L12 Fe3Pt in Pm-3m by LDA -> net magnetic moment μ 2.00 Bohr magnetons per atom [experiment: saturation moment per atom = 2.15 μB]
3R-MoSe2, two-dimensional structure, 1 monolayer by PBE+D3(BJ) -> orientationally averaged effective hole mass (harmonic average) 0.656 m₀
HfGeSi in F222 by r2SCAN -> electronic density of states near the Fermi level (within about 0.4 eV) 0.289 states/eV per atom
B2PSb in P3m1, (11-20) surface, 3.5 Å film by PBEsol -> computed bandgap energy 0.74 eV
Ag2SiTeO6 in R3, Bi on the Si site, 1 out of 4 by LDA -> average distance from the impurity site to the 6 nearest atoms 2.304 Å, relative change in mean atomic volume 2.911 %
TiNbAlC in P-3m1 by PBEsol -> electronic density of states near the Fermi level (within about 0.4 eV) 0.338 states/eV per atom
monoclinic ZrO2 in P21/c, (010) surface, 5.2 Å film by LDA -> computed direct band gap 2.534 eV [experiment: bulk ZrO2 (monoclinic, P21/c): smallest direct gap = 5.3 eV (electron energy loss spectroscopy)]
Ti3ZrO8 in Cm, Cl on the O site (site 1 of 8), 1 out of 24 by PBEsol -> lattice constant a 10.48 Å, cell length b 3.980 Å, cell length c 7.667 Å, average distance from the impurity site to the 3 nearest atoms 2.440 Å, relative change in mean atomic volume 2.740 %